First-principles data

Calculations on CoKF<sub>3</sub> (No. 123) with PBEsol yield a DOS near E<sub>F</sub> (about ±0.4 eV) of 0.691 states/eV per atom and a largest on-site spin moment of 2.633 μB. Experimentally, CoKF3 (P4/mmm) has an ordered moment of 3.33 μB (powder, for Co, neutron diffraction).